DFT results

* Ru2BaB2 (I4/mmm, No. 139): r²SCAN magnetization M 0.00 μB per atom
* RhCu2O3 (C2/m, No. 12): r²SCAN (remark: the magnetic order is undecided) magnetization M 0.17 μB per atom
* Rh4LaLiB4 (F222, No. 22): GGA-PBE magnetization M 0.00 μB per atom
* Sc2PbO4 (Pmmn, No. 59): r²SCAN+rVV10 magnetization M 0.00 μB per atom
* HfF4 (I4/mmm, No. 139): r²SCAN magnetization M 0.00 μB per atom
* B5CN (C2): r²SCAN magnetization M 0.00 μB per atom
* InAgS2 (P42/m, No. 84): GGA-PBE magnetization M 0.00 μB per atom
* Li4H7N3 (P1, No. 1): HSE magnetization M 0.00 μB per atom
* UBi2 (P4/nmm): r²SCAN magnetization M 0.00 μB per atom
* sulvanite TaCu3S4: GGA-PBE magnetization M 0.00 μB per atom
* D019 SnTi3: GGA-PBE magnetization M 0.00 μB per atom
* KFeO2 (Cmcm): r²SCAN+U magnetization M 0.00 μB per atom
* ThNi2H6 (P6/mmm): r²SCAN magnetization M 0.00 μB per atom
* BaKSb (P63/mmc, No. 194): r²SCAN magnetization M 0.00 μB per atom
* LiMgPdSn-type AlNiCoMn: r²SCAN magnetization M 1.25 μB per atom [measured: AlNiCoMn (alloy, Pm-3m): saturation moment per atom 1.17 μB (0 K, VSM at 1.5 T)]
* Li17Mn7O22(SeO3) (Cm): r²SCAN+U (remark: the magnetic order is undecided) magnetization M 0.40 μB per atom
* FeLiRb2F6 (P-3m1, No. 164): r²SCAN+U magnetization M 0.00 μB per atom
* Ni2La2O5 (Cmmm, No. 65): r²SCAN+U magnetization M 0.00 μB per atom
* Fe2La2I (P63/mmc, No. 194): GGA-PBE magnetization M 0.41 μB per atom
* AlPd2Lu (Pnma, No. 62): r²SCAN magnetization M 0.00 μB per atom
* SnMnO4 (P2/c, No. 13): PBE+U (remark: the magnetic order is undecided) magnetization M 0.50 μB per atom
* ScMoF6 (P4/mmm): GGA-PBE magnetization M 0.00 μB per atom
* Bi2PdLa (P4/nmm, No. 129): r²SCAN+rVV10 magnetization M 0.00 μB per atom
* RbCl (Pm-3m): r²SCAN+U+rVV10 magnetization M 0.00 μB per atom
* AgCsO (I4/mmm, No. 139): GGA-PBE magnetization M 0.00 μB per atom
* AgYCdTe3 (R3m): r²SCAN+rVV10 magnetization M 0.00 μB per atom
* UNa2O4 (Cmmm, No. 65): r²SCAN magnetization M 0.00 μB per atom
* Ga2RuLi (Fm-3m, No. 225): rev-vdW-DF2 magnetization M 0.00 μB per atom
* SnAg2Na2Te4 (C2/m, No. 12): r²SCAN magnetization M 0.00 μB per atom
* SnInS2 (R-3m, No. 166): r²SCAN magnetization M 0.00 μB per atom
* FeHfSi (Pnma, No. 62): r²SCAN magnetization M 0.67 μB per atom
* OsSbAs (Pmn21, No. 31): r²SCAN magnetization M 0.00 μB per atom